{"formula": "Co3O4", "sg": "Fd-3m", "measured": "formation enthalpy = -891 kJ/mol", "xc": "PBEsol", "remark": "doubtful", "heat of formation [eV per atom]": -1.00}
{"formula": "La2ScAlO6", "sg": "R-3, no. 148", "xc": "SCAN", "heat of formation [eV per atom]": -3.82}
{"formula": "CdCePd", "sg": "P-62m, no. 189", "xc": "PET-OMat-S (machine-learned potential)", "heat of formation [eV per atom]": -0.58}
{"formula": "ZnSe2", "sg": "P63/mmc, no. 194", "xc": "PET-MAD-S 1.6 (machine-learned potential)", "remark": "doubtful: it includes the strain energy of another functional's geometry", "heat of formation [eV per atom]": -0.10}
{"formula": "LaTiNO2", "sg": "Pmma, no. 51", "xc": "SevenNet-l3i5 (machine-learned potential)", "heat of formation [eV per atom]": -2.69}
{"formula": "MnO", "sg": "R-3m, no. 166", "measured": "MnO (Fm-3m): formation enthalpy = -385.2 kJ/mol (powder, tabulated thermochemical value)", "xc": "PBEsol", "heat of formation [eV per atom]": -1.28}
{"formula": "LiPdAl2", "sg": "Fm-3m, no. 225", "xc": "PBE", "heat of formation [eV per atom]": -0.63}
{"formula": "SnSiO4", "sg": "P21, no. 4", "xc": "r2SCAN", "remark": "doubtful: it includes the strain energy of another functional's geometry", "heat of formation [eV per atom]": -2.22}